Calculated properties

Ag1 Ba4 Ni1 O8 (Cmmm), +2% uniaxial strain along [100]
functional: PBEsol
magnetization M: 0.05 μ_B/atom

Ru7 Sc1 Zr1 (Cm)
functional: r2SCAN
mean first-shell distance ⟨R⟩ for the Ru site: 2.772 Å

Fe5 Nb4 Zr1 (P4/mmm), at 6 GPa
functional: r2SCAN
bulk modulus: 187 GPa

CdZn7S7Se (P3m1)
functional: SCAN
remark: doubtful: it includes the strain energy of another functional's geometry
E_form: -0.89 eV/atom

Lu1 O6 Sb1 Zn2 (C2/m)
functional: HSE06
computed direct band gap: 3.535 eV
median of the optical transition energies: 10.76 eV

Cd1 Hf1 O3 (R3̄), on the lattice of CaHfO3
functional: LDA
conduction-band effective mass: 0.41 m_0

Ag2 Al4 Cu1 (R3̄m)
functional: MACE-MPA-0 (machine-learned potential)
remark: without LO-TO splitting
highest Γ-point phonon frequency: 256 1/cm

Ni3Au2AgSn2 (Amm2)
functional: PET-OMat-S (machine-learned potential)
cell volume per atom: 16.3 Å³/atom

rock-salt TiN (Fm-3m)
functional: PBEsol
remark: without LO-TO splitting
highest Γ-point phonon frequency: 535 1/cm

Ni4 Pt7 (P1̄)
functional: r2SCAN
remark: doubtful: it includes the strain energy of another functional's geometry
E_form: -0.08 eV/atom

C₁₃H₁₁Br₂N₂Sb (Cm)
functional: r2SCAN
lattice parameter b: 16.59 Å
crystal density: 2.090 g/cm3
average nearest-neighbor distance: 1.291 Å
β (conventional cell): 97.50 degrees
shortest bond length from N to its first coordination sphere: 1.327 Å
maximum first-shell N–neighbour separation r_max: 1.354 Å
experiment: a = 7.781, b = 16.546, c = 5.573 Å (single crystal, 120 K, single-crystal X-ray diffraction, on the paper's own axes)

F1 N2 Rb2 (C2/m)
functional: AM05
cell volume per atom: 21.3 Å³/atom